Computed values

We ran MS-B86bl on P$_{2}$Sb$_{2}$ScTi$_{3}$ (#156) and found that its average volume per atom is 19 Å³ per atom.
When Hf$_{3}$Rh$_{2}$Ta (#123) is calculated with HSE06, the average volume per atom is 18 Å³ per atom.
When K2ZnGeCl6 (R3) (-1.5% biaxial strain in the (10-10) plane) is calculated with r²SCAN, the average volume per atom is 31 Å³ per atom.
When rutile MgF2 (P42/mnm) is calculated with PET-MAD-S 1.6 (machine-learned potential), the average volume per atom is 11 Å³ per atom. As measured, MgF2 (P42/mnm) has a volume of 10.88 Å³/atom (diffraction).